First-principles data

Crystal & Symmetry & System & Method & Remark & Result & lab value \\
\hline
ordered Cd0.5Hg0.5S & C2 & (010) in-plane biaxial strain of +2.4% & DFT (r2SCAN) & - & strain energy Es 5.796 meV/atom; direction-averaged in-plane stress σip (positive for tension) 1.641 GPa & - \\
LiCaBr3 & R3c & - & DFT (r2SCAN) & - & average high-frequency dielectric constant 3.083; long-wavelength index of refraction (isotropic average) 1.756; signed birefringence (nε − nω) -0.001 & - \\
ordered Cd0.2Zn0.8S0.6Se0.4 & R3m & - & hybrid DFT (HSE06) & - & calculated smallest direct gap 2.308 eV; hole eff. mass (directional harmonic avg.) 0.425 m0 & - \\
ε-indium monoselenide & - & [1-100]–[0001] shear strain: +2.25% & HSE06+D3 & without LO-TO splitting & ω_max(Γ) 230 cm-1 & unstrained InSe (P-6m2): highest zone-centre phonon 226 cm⁻¹ (Raman scattering) \\
stannite copper zinc germanium sulfide & - & +1.6% [001] uniaxial strain & DFT (PBEsol) & - & calculated smallest direct gap 0.387 eV & unstrained Cu2ZnGeS4 (stannite, I-42m): band gap 2.25 eV (300 K, direct) \\
Mg4IrCu & I422 & 7.5 GPa & DFT (r2SCAN) & - & lattice constant a 6.150 Å; unit-cell parameter c 5.235 Å; density 5.920 g cm⁻³; ⟨dNN⟩ 2.624 Å; minimum first-shell coordination distance d_min of Mg 2.628 Å; longest Mg bond length in the first coordination shell 3.364 Å & - \\
Ba2Au2Sn & Immm & - & hybrid DFT (HSE06) & - & formation energy per atom -0.73 eV atom⁻¹ & - \\
AuPt2 & P-3m1 & - & PET-OMAD-S (machine-learned potential) & - & C44 20.30 GPa; isotropic Poisson ratio (VRH) 0.418; longitudinal acoustic velocity (polycrystalline average) 3.691 km s⁻¹; S-wave velocity of the polycrystalline material 1.386 km s⁻¹; Debye temperature (elastic) 187.3 K & - \\
B2Al4P5As & P3m1 & (0001) in-plane biaxial strain of +0.75% & CHGNet 0.3.0 (machine-learned potential) & - & volume per atom 17.7 A^3/atom & - \\
HfSn2S6 & R-3 & 2 GPa & r2SCAN+D3(BJ) & - & lattice constant a 6.294 Å; unit-cell parameter c 17.15 Å; density 5.149 g cm⁻³; ⟨dNN⟩ 2.553 Å; minimum first-shell coordination distance d_min of S 2.553 Å; longest S bond length in the first coordination shell 2.557 Å & - \\
ScGaCO & R-3m & on the lattice of ScAlCO & DFT (r2SCAN) & without LO-TO splitting & ω_max(Γ) 696 cm-1 & - \\
Ni6Au3Zn2Cu & C2/m & - & PET-OMat-S (machine-learned potential) & - & formation energy per atom -0.05 eV atom⁻¹ & - \\